First-principles data

## ordered ZnTe₀.₂₅S₀.₇₅ in No. 31
r²SCAN+rVV10 results
volume: 21 Å³ per atom

## ThZr₃N in No. 4, without spin polarization
r²SCAN results
volume: 21 Å³ per atom

## rock-salt KCl in Fm-3m
r²SCAN results
volume: 31 Å³ per atom
expt.: volume 30.94 Å³/atom (diffraction)

## CdSiN₂ in No. 33
r²SCAN+rVV10 results
volume: 12 Å³ per atom

## TiTe5 in Cmcm
rev-vdW-DF2 results
volume: 32 Å³ per atom

## Be₇CdSn₈Sb₁₆ in No. 82
HSEsol results
volume: 28 Å³ per atom

## Ag₂CdSiSeS₃ in No. 31
r²SCAN results
volume: 23 Å³ per atom

## orthorhombic PrVO₃
HSE06 results
volume: 12 Å³ per atom
expt.: PrVO3 (Pm-3m): volume 11.77 Å³/atom (diffraction)

## Th₂AgZnSi₂ in No. 25
r²SCAN+rVV10 results
volume: 22 Å³ per atom

## Y₃Pd₇As₄ in No. 12
r²SCAN results
volume: 18 Å³ per atom

## La₆WO₁₂ in No. 148
PBEsol results
volume: 16 Å³ per atom

## arsenic dioxide (AsO₂) in No. 62
r²SCAN+rVV10 results
volume: 14 Å³ per atom
expt.: volume 13.63 Å³/atom (diffraction)

## SrSb₂ in No. 11
r²SCAN+rVV10 results
volume: 32 Å³ per atom

## BaAgInSn₂ in No. 119
r²SCAN results
volume: 29 Å³ per atom

## Cu₂CdSnTeS₃ in No. 8
r²SCAN+rVV10 results
volume: 23 Å³ per atom

## Ca₃Cu₆Sn₅ in No. 71
r²SCAN+rVV10 results
volume: 20 Å³ per atom

## ZrTiAg in No. 129
r²SCAN results
volume: 19 Å³ per atom

## Cs₂ZnSnTe₄ in No. 121
r²SCAN+rVV10 results
volume: 38 Å³ per atom

## Tb₂Ni₂In in No. 65
r²SCAN results
volume: 20 Å³ per atom

## Ca8Pt7TiF48 in R-3
r²SCAN0 results
volume: 15 Å³ per atom

## Ba₃In(BO₃)₃ in No. 148
r²SCAN results
volume: 14 Å³ per atom

## RbGdMo2O8 in Pbcn
r²SCAN results
volume: 17 Å³ per atom

## brownmillerite-type Ca₂MnGaO₅ in No. 46
r²SCAN results
volume: 12 Å³ per atom

## Ti₃ZnN in No. 221
r²SCAN results
volume: 14 Å³ per atom